Calculated properties

- BaHgTe2 in C2/m: HSE06 calculated smallest direct band-gap energy Eg,dir 1.86 eV
- Li2LuScO4 in P21/m, No. 11: HSE06 calculated smallest direct band-gap energy Eg,dir 6.00 eV
- MgHfF6 in P312, No. 149: r2SCAN0 calculated smallest direct band-gap energy Eg,dir 10.76 eV, density 4.05 g/cm3, formation energy ΔEcp relative to the most competing phases 154 meV/atom
- lanthanum tungsten nitride in Pna21, No. 33: r2SCANh calculated smallest direct band-gap energy Eg,dir 1.51 eV, calculated band gap with SOC 1.51 eV, density 9.39 g/cm3, formation energy ΔEcp relative to the most competing phases 6 meV/atom; vs observed: LaWN3 (R3c): smallest direct gap 2.2 eV (powder), band gap 1.2 eV (powder)
- chromium antimony trisulfide in Pnma, No. 62: r2SCAN calculated smallest direct band-gap energy Eg,dir 1.51 eV
- Hg2Si2O5 in C2, No. 5: r2SCANh calculated smallest direct band-gap energy Eg,dir 4.35 eV, density 5.73 g/cm3, formation energy ΔEcp relative to the most competing phases 38 meV/atom
- Be2OF2 in I-4m2, No. 119: HSE06 calculated smallest direct band-gap energy Eg,dir 10.04 eV
- AgBI4 in Aea2: HSE06 calculated smallest direct band-gap energy Eg,dir 3.39 eV
- CsVCl3 in P63/mmc: HSE06 calculated smallest direct band-gap energy Eg,dir 4.42 eV
- cesium chromium trichloride in C2221, No. 20: r2SCAN+rVV10 calculated smallest direct band-gap energy Eg,dir 0.32 eV
- potassium metaphosphate in P21/c, No. 14: HSE06 calculated smallest direct band-gap energy Eg,dir 7.30 eV
- CoMnS2 in P3m1, No. 156: r2SCAN calculated smallest direct band-gap energy Eg,dir 1.01 eV